DFT results

## Fe (Fm-3m)
EAM (force field) results
mean atomic volume: 12 Å3/atom
experiment: Fe (Im-3m): volume 11.70 Å³/atom (8 K, diffraction)